Computed values

Within PBE, A15 Cr3Si (-1.2% biaxial strain in the (111) plane) is found to have a length of lattice vector a of 4.493 angstrom, a density of 6.743 g/cc, a ⟨d_NN⟩ of 2.310 angstrom, a distance from chromium to the closest atom in its first coordination shell of 2.246 angstrom, a maximum first-shell Cr–neighbour separation r_max of 2.784 angstrom and a strain perpendicular to the (111) plane of 0.848 %. In experiments on unstrained Cr3Si (A15, Pm-3n), a = 4.556 Å. In experiments on unstrained Cr3Si (Pm-3n), the density is 6.429 g/cm³ (X-ray). BaSrRu2O6 (space group Amm2) (+2.4% biaxial strain in the (001) plane) was studied in PBEsol, where its length of lattice vector a equals 7.629 angstrom, its length of lattice vector b equals 3.318 angstrom, its lattice constant c equals 10.05 angstrom, its density equals 6.827 g/cc, its ⟨d_NN⟩ equals 2.124 angstrom and its distance from strontium to the closest atom in its first coordination shell equals 2.534 angstrom. AgP2 (space group P21/c) (-2% biaxial strain in the (001) plane) was studied in PBEsol, where its length of lattice vector a equals 6.017 angstrom, its length of lattice vector b equals 4.920 angstrom, its lattice constant c equals 7.868 angstrom, its density equals 5.233 g/cc, its ⟨d_NN⟩ equals 2.272 angstrom and its distance from silver to the closest atom in its first coordination shell equals 2.443 angstrom. As measured, AgP2 (P21/c) has a = 6.217, b = 5.059, c = 7.806 Å (on the paper's own axes). As measured, unstrained AgP2 (P21/c) has a density of 5.01 g/cm³. Hg2SeTe (space group R3m, #160) was studied in PBEsol, where its length of lattice vector a equals 4.480 angstrom, its lattice constant c equals 21.94 angstrom, its density equals 7.938 g/cc, its ⟨d_NN⟩ equals 2.700 angstrom, its distance from mercury to the closest atom in its first coordination shell equals 2.652 angstrom and its maximum first-shell Hg–neighbour separation r_max equals 2.819 angstrom. Within PBE, HfZrIr6B (space group P4mm, #99) is found to have a length of lattice vector a of 4.099 angstrom, a lattice constant c of 8.002 angstrom, a density of 17.71 g/cc and a ⟨d_NN⟩ of 2.389 angstrom. Within PBEsol, TaNiSi2 (space group I4/mmm, #139) (at 5 GPa) is found to have a length of lattice vector a of 3.604 angstrom, a lattice constant c of 7.975 angstrom, a density of 9.482 g/cc, a ⟨d_NN⟩ of 2.549 angstrom, a distance from silicon to the closest atom in its first coordination shell of 2.549 angstrom and a maximum first-shell Si–neighbour separation r_max of 2.688 angstrom. Within PBEsol, CaMnSi (space group P4/nmm, #129) is found to have a length of lattice vector a of 3.898 angstrom, a lattice constant c of 7.544 angstrom, a density of 3.567 g/cc and a ⟨d_NN⟩ of 2.568 angstrom. As measured, it has a = 4.181, c = 7.143 Å (diffraction). Na8CrO6 (space group P6_3cm, #185) was studied in PBE+U, where its length of lattice vector a equals 6.368 angstrom and its lattice constant c equals 12.75 angstrom. Within PBE, SrMgF4 (space group Cmc2_1, #36) is found to have a length of lattice vector a of 3.975 angstrom, a length of lattice vector b of 14.79 angstrom, a lattice constant c of 5.696 angstrom, a density of 3.727 g/cc and a ⟨d_NN⟩ of 2.076 angstrom. Experiment gives SrMgF4 (Cmcm) a density of 3.9 g/cm³ (X-ray density, X-ray powder diffraction). HfZr2TiO8 (space group P2, #3) (at 1.5 GPa) was studied in PBEsol, where its length of lattice vector a equals 5.551 angstrom, its length of lattice vector b equals 5.560 angstrom, its lattice constant c equals 5.851 angstrom, its density equals 5.595 g/cc, its ⟨d_NN⟩ equals 1.997 angstrom and its distance from oxygen to the closest atom in its first coordination shell equals 1.947 angstrom. Within PBE, LiCuMn2O4 (space group P-1, #2) (-2.4% biaxial strain in the (001) plane) is found to have a length of lattice vector a of 3.157 angstrom, a length of lattice vector b of 5.108 angstrom, a lattice constant c of 5.832 angstrom, a density of 4.410 g/cc, a ⟨d_NN⟩ of 1.846 angstrom and a distance from copper to the closest atom in its first coordination shell of 1.822 angstrom. In4N3As (space group Pmm2) (at 5 GPa) was studied in PBEsol, where its length of lattice vector a equals 3.601 angstrom, its length of lattice vector b equals 7.432 angstrom, its lattice constant c equals 5.159 angstrom, its density equals 6.929 g/cc, its ⟨d_NN⟩ equals 2.196 angstrom and its distance from indium to the closest atom in its first coordination shell equals 2.131 angstrom.